DFT results

With PET-OMat-S (machine-learned potential), we obtain for MoW2Nb3 (P3m1) (+1.6% uniaxial strain along [11-20]) a volume per atom of 17.1 Å³ per atom. Measurements on unstrained SiS2 (I-42d) find a volume of 21.34 Å³/atom (diffraction). With DFT (r2SCAN), we obtain for tetragonal silicon disulfide (-0.8% biaxial strain in the (001) plane) a volume per atom of 22.2 Å³ per atom. Calculations on B6N5Sb (R32) with GFN1-xTB (tight binding) (remark: doubtful: it relaxed to a cell whose proportions differ from the given one's by over 8%) yield a volume per atom of 9.8 Å³ per atom. Calculations on PbBaAsBr (Pmm2) with TPSS yield a volume per atom of 48.2 Å³ per atom. With optB88-vdW, we obtain for ReTa2NbTe8 (P3m1) a volume per atom of 28.5 Å³ per atom. Calculations on MoTaS4 (Pm) with PBE+D3(BJ) yield a volume per atom of 17.8 Å³ per atom. With DFT (PBE), we obtain for PbZnCdO4 (Pmma) a volume per atom of 14.1 Å³ per atom. With PET-OMAD-S (machine-learned potential), we obtain for LaIrP (I41md) a volume per atom of 20.2 Å³ per atom. Calculations on CuBS2 (I-42d) with PET-OMAD-S (machine-learned potential) yield a volume per atom of 13.8 Å³ per atom. With DFT (PBEsol), we obtain for CuTa3 (Pm-3m) a volume per atom of 16.3 Å³ per atom. In the lab, unstrained LaAlO3 (Pm-3m) shows a volume of 11.08 Å³/atom (diffraction). Calculations on LaAlO3 (lanthanum aluminate) (I4/mcm) (+1% uniaxial strain along [001]) with PET-MAD-S 1.6 (machine-learned potential) yield a volume per atom of 10.8 Å³ per atom. As measured, Li4PbO4 (Cmcm) has a volume of 10.99 Å³/atom (diffraction). With DFT (PBEsol), we obtain for Li4PbO4 (lithium orthoplumbate) (Cmcm) a volume per atom of 10.9 Å³ per atom. Calculations on ordered In1.5Ga0.5O3 (R3) (-2% biaxial strain in the (0001) plane) with DFT (PBE) yield a volume per atom of 12.1 Å³ per atom. When ZnTe (F-43m) is measured, the volume is 28.22 Å³/atom (diffraction). With Stillinger-Weber (force field), we obtain for ZnTe (zinc telluride) (R3m) a volume per atom of 28.4 Å³ per atom. Experimentally, unstrained Pb2SiSe4 (P21/c) has a volume of 27.97 Å³/atom (diffraction). With DFT (r2SCAN), we obtain for Pb2SiSe4 (P2_1/c) (+3% uniaxial strain along [001]) a volume per atom of 30.1 Å³ per atom. With GFN1-xTB (tight binding), we obtain for Si7C (P-43m) a volume per atom of 18.9 Å³ per atom. With PET-OMAD-S (machine-learned potential), we obtain for ordered Hg0.5Zn0.5S (R3m) a volume per atom of 22.1 Å³ per atom. Calculations on TeBr2 (tellurium dibromide) (P4_2/mnm) with r2SCAN+D4 yield a volume per atom of 42.8 Å³ per atom. Calculations on ordered Ca0.5Sr0.5SnO3 (P4/mmm) with SevenNet-0 (machine-learned potential) yield a volume per atom of 13.7 Å³ per atom. With DFT (PBE), we obtain for Pt2NCl (P4_2) (+0.5% biaxial strain in the (001) plane) a volume per atom of 21.1 Å³ per atom. Calculations on Ag2WO4 (silver tungstate) (Fd-3m) with SevenNet-l3i5 (machine-learned potential) yield a volume per atom of 15.4 Å³ per atom. Calculations on InBP2 (P-3m1) with DFT (PBEsol) yield a volume per atom of 16.3 Å³ per atom. With PBE+D2, we obtain for antiperovskite SnSr3O (Pm-3m) (-3% uniaxial strain along [110]) a volume per atom of 25.5 Å³ per atom. Calculations on ordered Mg0.5Zn0.5O (R-3m) with DFT (PBE) yield a volume per atom of 9.9 Å³ per atom. With DFT (r2SCAN), we obtain for ThNi2Ge2 (I4/mmm) (+1.5% biaxial strain in the (001) plane) a volume per atom of 17.0 Å³ per atom. Calculations on ordered Hf0.5Ti1.5CN (Pmm2) (+1.5% uniaxial strain along [010]) with PET-OMAD-S (machine-learned potential) yield a volume per atom of 10.3 Å³ per atom. Calculations on L12 yttrium trialuminide with DFT-LDA yield a volume per atom of 18.3 Å³ per atom. With SevenNet-l3i5 (machine-learned potential), we obtain for In5BN6 (Cm) a volume per atom of 13.9 Å³ per atom. Experiment gives BAs (F-43m) a volume of 13.63 Å³/atom (diffraction). With DFT-LDA, we obtain for BAs (boron arsenide) (P6_3/mmc) a volume per atom of 17.6 Å³ per atom. With SevenNet-0 (machine-learned potential), we obtain for Cr2PCl (P-4m2) a volume per atom of 20.5 Å³ per atom. In the lab, unstrained TiRu (Pm-3m) shows a volume of 14.42 Å³/atom (diffraction). With DFT (PBE), we obtain for B2 TiRu (Pm-3m) (+0.8% biaxial strain in the (110) plane) a volume per atom of 14.7 Å³ per atom. With DFT (PBEsol), we obtain for Al2FeMn (P4/mmm) a volume per atom of 12.1 Å³ per atom.